Simulation summary

crystal, space group, system, method, remark, result, experiment
Bi2BaO4, "C2/m, no. 12", 3 GPa, r²SCAN+D3(BJ), -, lattice constant a 19.14 Å; lattice parameter b 4.383 Å; length of lattice vector c 5.856 Å; crystal density 8.374 g/cc; mean nearest-neighbor separation 2.144 Å; shortest bond length from Bi to its first coordination sphere 2.016 Å, -
BaPdGe3, I4mm, at 2 GPa, MACE-MPA-0 (machine-learned potential), -, average volume per atom 21.9 Å³/atom, -
Cu2Si, "Cmcm, no. 63", -, PET-MAD-S 1.6 (machine-learned potential), without LO-TO splitting, ω_max(Γ) 295 cm^-1, -
Sr6Ag3AlSn2, C2, -, MACE-MPA-0 (machine-learned potential), -, formation energy -0.39 eV per atom, -
W3Rh, Pm-3n, -, r²SCAN, -, computed band gap Eg 0.00 eV, -
Ti3ZrSi4, "Cm, no. 8", uniaxial strain ε = +1% along [100], MACE-MPA-0 (machine-learned potential), -, "strain energy Es 0.683 meV/atom; uniaxial stress (+ tensile, − compressive) 1.408 GPa", -
In3AlTe4, "Pm-3m, no. 221", -, PBEsol, -, formation energy -0.25 eV per atom, -
CuBi2O4, "P4/ncc, no. 130", -, r²SCAN, not the ground state, magnetic moment per atom 0.14 μB per atom, -
SrMg3SnN4, Cm, +0.75% biaxial strain in the (001) plane, HSE06, -, average volume per atom 14.2 Å³/atom, -
CsNa2As, Fm-3m, -, SCAN, -, formation energy -0.38 eV per atom, -
NaZnSeH, R-3m, -, r²SCAN+D4, -, average volume per atom 18.0 Å³/atom, -
Al2InSc2N5, "R-3m, no. 166", -1.2% equibiaxial strain in (0001), PET-MAD-S 1.6 (machine-learned potential), -, strain energy Es 5.102 meV/atom; average in-plane stress (tensile positive) -6.733 GPa, -
hcp Co, -, uniaxial strain ε = -1% along [1-100], PET-OMat-S (machine-learned potential), without LO-TO splitting, ω_max(Γ) 264 cm^-1, -
Cu2Al7, P-31m, on the lattice of Ag2Al7, PBEsol, doubtful, mean density of states in a window of roughly ±0.2 eV centred on EF 0.365 states/eV per atom, -
Sn2Pb4SiO8, I-4m2, -, PBEsol, -, formation energy -1.53 eV per atom, -
ScCu5, F-43m, -, LDA, -, average volume per atom 12.4 Å³/atom, -
2H delafossite AlCuO2, -, uniaxial strain ε = -3% along [1-100], PBEsol, -, lowest Γ-point phonon frequency excluding acoustic modes (imaginary reported as negative) 74.93 cm^-1; direction-averaged lattice contribution to the thermal conductivity at room temperature 67.85 W m⁻¹ K⁻¹; lattice thermal conductivity perpendicular to the c axis at room temperature 60.88 W m⁻¹ K⁻¹; phonon thermal conductivity along the c-axis at room temperature 81.81 W m⁻¹ K⁻¹; average lattice thermal conductivity of the isotopically pure crystal at room temperature 68.88 W m⁻¹ K⁻¹, "unstrained AlCuO2 (delafossite, R-3m): thermal conductivity 3.5 W/(m K) (298 K), thermal conductivity 3.5 W/(m K) (298 K, bulk material)"
BiSbTe3, "Cm, no. 8", -, r²SCAN+D3(BJ), -, electron band mass 0.11 m_e, -
NaIrS2, R-3m, on the lattice of AgIrS2, HSE06, -, computed band gap Eg 1.55 eV, -
K2CsSbO4, I-4, -, PBEsol, -, lowest Γ-point phonon frequency excluding acoustic modes (imaginary reported as negative) -31.88 cm^-1; average ε∞ 2.821; isotropically averaged refractive index n(λ → ∞) 1.679; ne − no -0.027, -
Ge2BiAsTe5, "Cm, no. 8", -, MACE-MPA-0 (machine-learned potential), -, lowest Γ-point phonon frequency excluding acoustic modes (imaginary reported as negative) -97.11 cm^-1, -
NiIr2Ta, "P4/mmm, no. 123", -, r²SCAN-L, -, formation energy -0.54 eV per atom, -
Zn4SSeTe2, "P3m1, no. 156", -, r²SCAN, -, average volume per atom 24.8 Å³/atom, -
Ta2ZrN3, P-62c, -, LAK, -, average volume per atom 12.3 Å³/atom, -
Ti2Na2RbCsO6, "Amm2, no. 38", "+3.6% uniaxial deformation along [100], cell otherwise fixed", HSE06, -, computed band gap Eg 5.18 eV, -
InZnFe4Ti6, "I4/mmm, no. 139", -, AM05, -, average volume per atom 13.8 Å³/atom, -
Be3Cd3S5Se, P3m1, -, PBEsol, -, bulk modulus B0 69 GPa, -
ZnSc2O, R3m, -, SevenNet-l3i5 (machine-learned potential), without LO-TO splitting, ω_max(Γ) 509 cm^-1, -
fluorite-type CoSi2, "Fm-3m, no. 225", -, SOGGA, -, average volume per atom 12.4 Å³/atom, volume 12.87 Å³/atom (diffraction)
Sn2PbMgTe4, "P2/m, no. 10", +4.5% equibiaxial strain in (001), PET-MAD-S 1.6 (machine-learned potential), without LO-TO splitting, ω_max(Γ) 153 cm^-1, -
Zn2HgBeS4, "R3m, no. 160", uniaxial strain ε = +1.5% along [1-100], r²SCAN, -, static εr 11.1, -
AlNi2Ge, "P4/mmm, no. 123", -, HSE06, -, average volume per atom 11.9 Å³/atom, -